K4ZnPAs (R3m) by HSE06@PBE → calculated band gap 1.54 eV
C40 VSi2 (P6422) by r²SCAN → calculated band gap 0.00 eV [measured: band gap 0 eV (a metal, no gap)]
YNbO4 (P21), (100) face, slab thickness = 15.3 Å by r²SCAN → calculated band gap 3.14 eV [measured: bulk YNbO4 (C2/c): band gap 4.1 eV]
WMo2CrN4 (P-3m1), (11-20) face, slab thickness = 7.0 Å by LDA (remark: doubtful) → calculated band gap 0.00 eV
Te, (10-11) film, about 15 Å thick, with S for the outermost Te by PBEsol → calculated band gap 0.00 eV
zinc-blende InP (F-43m), (110) surface, 4.2 Å film by HSE06@PBE → calculated band gap 2.46 eV [measured: bulk InP (sphalerite, F-43m): band gap 1.35 eV (at Γ)]
α-GeS, 2D slab, N = 2 layers by GLLB-SC → calculated band gap 2.44 eV [measured: GeS (Pnma): band gap 1.6 eV (nanostructure, 60 layers, absorption edge)]
AlBNAs (R3m) by r²SCAN → calculated band gap 0.54 eV